DFT results

* Pt2Cu2Zn in R-3m: DFT-PBEsol electronic DOS in a window of about ±0.2 eV centered on the Fermi energy 0.456 states/eV per atom, VRH shear modulus G 70.49 GPa, VRH Young's modulus 189.2 GPa, second-order elastic constant C11 347.5 GPa, second-order elastic constant C12 148.7 GPa, second-order elastic constant C13 126.0 GPa
* ordered WReS3.5Te0.5 in Pm: rVV10 cell volume per atom 19.4 Å3/atom
* ordered Mg0.25Hg0.25Zn0.5Te0.25Se0.75 in Cm, ε_biax = -1.5% in the (001) plane: hybrid DFT (HSE06) calculated band gap 1.73 eV
* Sr2OPo in P4/nmm: DFT (r2SCAN) electron effective mass m* 0.34 mₑ
* Pt3Tl2SeS in R3m: hybrid DFT (HSE06) calculated band gap 0.00 eV
* ScVO3 in Pnma, +1% [010] uniaxial strain: DFT (r2SCAN) largest on-site spin moment 1.593 Bohr magnetons, strain energy 0.624 meV per atom, uniaxial normal stress (compression negative) 1.935 GPa
* Ag2MgSiO4 in I-4: DFT (r2SCAN) energy at which optical absorption first reaches 10 per micrometre 4.418 eV, R(589 nm) 10.89 %, optical constant n at 589 nm 1.979, imaginary part of the refractive index at 589 nm 0.096, optical constant n at 193 nm 2.120, imaginary part of the refractive index at 193 nm 0.573
* Nb2C in P-3m1: DFT (LDA) electronic DOS in a window of about ±0.2 eV centered on the Fermi energy 0.497 states/eV per atom
* CGe13Si2 in P3m1, ε_biax = -1% in the (0001) plane: DFT (r2SCAN) strain along the (0001) plane normal 0.307 %
* Mg3Y4Fe2 in P2/m: DFT-PBEsol cell volume per atom 23.4 Å3/atom
* Pb5SnS3Te3 in P3m1: SevenNet-l3i5 (machine-learned potential) wavenumber of the lowest-lying optical phonon at the Brillouin zone centre (negative if imaginary) -39.96 1/cm
* Cu2ZnGeS2Te2 in C2, ε_biax = +1.2% in the (001) plane: hybrid DFT (HSE06) calculated band gap 1.09 eV
* α-Ti: DFT-PBEsol second-order elastic constant C13 82.42 GPa, second-order elastic constant C33 200.3 GPa, second-order elastic constant C44 41.81 GPa, isotropic Poisson ratio (VRH) 0.333, aggregate compressional wave velocity V_P 6.120 km/s, polycrystalline shear wave velocity 3.065 km/s; vs experiment: C13 69 GPa (α, hexagonal close-packed, single crystal, 298 K, adiabatic), C33 180.7 GPa (single crystal, 300 K), C44 46.5 GPa (single crystal), Poisson's ratio 0.34 (>99% purity), longitudinal speed of sound 6.07 km/s (polycrystal, 295 K), transverse speed of sound 3125 m/s (298 K)
* Na2MnSnSe4 in I-4, +2.4% uniaxial strain along [001]: DFT (r2SCAN) net magnetic moment μ 0.00 Bohr magnetons per atom
* Ar in R-3m: HISS calculated band gap 11.08 eV; vs experiment: Ar (solid, Fm-3m): band gap 14.17 eV (Wannier exciton series limit, exciton absorption spectra)
* Mg2DyIn3 in Cmmm: MACE-MPA-0 (machine-learned potential) formation energy -0.28 eV per atom
* Au7AgPdSn3 in Imm2: optPBE-vdW (remark: doubtful: it includes the strain energy of another functional's geometry) formation energy -0.08 eV per atom
* V2FePt9 in P4/mmm: PET-OMat-S (machine-learned potential) cell volume per atom 15.0 Å3/atom
* Ge6Si3C in R3m: PET-MAD-S 1.6 (machine-learned potential) second-order elastic constant C44 46.27 GPa, isotropic Poisson ratio (VRH) 0.249, Vickers hardness (empirical model) 7.667 GPa, aggregate compressional wave velocity V_P 5.833 km/s, polycrystalline shear wave velocity 3.374 km/s, elastic-constant Debye temperature T_D 412.1 K
* Mg2HfBiO6 in R3, ε_biax = -2.4% in the (0001) plane: DFT (LDA) electronic DOS in a window of about ±0.2 eV centered on the Fermi energy 0.474 states/eV per atom
* VZnHgGa in I4/mmm: vdW-DF-cx (remark: doubtful: it includes the strain energy of another functional's geometry) energy relative to the Pmmm ordering 2.576 meV per atom
* CBrAs in R3m: TASK calculated E_g (direct) 4.066 eV
* Cs2SnBrCl3I2 in Cm: PBE0-1/3 calculated band gap 3.52 eV
* Y2Co4Si3P in P4mm, -1% [110] uniaxial strain: PET-OMat-S (machine-learned potential) strain energy 0.994 meV per atom, uniaxial normal stress (compression negative) -2.291 GPa